Simulation summary

With r2SCAN meta-GGA, we obtain for YZr2TaO8 in Fmm2, #42 a V/N of 11.8 Å³ per atom.

Calculations on KLiHfSe3 in Cmcm, #63 with r2SCAN meta-GGA yield a V/N of 24.5 Å³ per atom.

Calculations on CsLa(CN2)2 in R-3m, #166 with r2SCAN meta-GGA yield a V/N of 20.0 Å³ per atom.

Calculations on WOBr3 in C2/m, #12 (no spin) with r2SCAN meta-GGA yield a V/N of 27.1 Å³ per atom.

Calculations on NaCuTe in P4/nmm, #129 with r2SCAN meta-GGA yield a V/N of 22.5 Å³ per atom. Experiment gives it a volume of 22.73 Å³/atom (diffraction).

With r2SCAN meta-GGA, we obtain for Sc6Sn5 in Ibam, #72 a V/N of 23.4 Å³ per atom.

With r2SCAN meta-GGA, we obtain for Rb2ZnTiO4 in Pc, #7 a V/N of 17.5 Å³ per atom.

With r2SCAN meta-GGA, we obtain for RhBi in Pnma a V/N of 21.0 Å³ per atom. In the lab, RhBi (P63/mmc) shows a volume of 20.55 Å³/atom (diffraction).

Calculations on KIn2C4 in P6/mmm, #191 with r²SCAN+rVV10 yield a V/N of 19.9 Å³ per atom.

Calculations on BaZnSiO4 in I-4 with r2SCAN meta-GGA yield a V/N of 15.3 Å³ per atom.

Calculations on PNCl2 in I-42d with r²SCAN+D4 yield a V/N of 22.8 Å³ per atom. Experimentally, PNCl2 (Pnma) has a volume of 22.48 Å³/atom (120 K, diffraction).

With r2SCAN meta-GGA, we obtain for SrAl2Si2 in P-3m1 a V/N of 22.6 Å³ per atom.

Calculations on Ag2Os3O9 in Im-3, #204 with r2SCAN meta-GGA yield a V/N of 13.9 Å³ per atom.

Calculations on Li2TmCuO4 in C2/m, #12 with r2SCAN meta-GGA yield a V/N of 10.4 Å³ per atom.

With r2SCAN meta-GGA, we obtain for Ti3Ga in I4/mmm, #139 a V/N of 16.3 Å³ per atom. When Ti3Ga (P63/mmc) is measured, the volume is 16.54 Å³/atom (diffraction).

Calculations on Ba4CdGa in P4/mmm, #123 with r2SCAN meta-GGA yield a V/N of 45.6 Å³ per atom.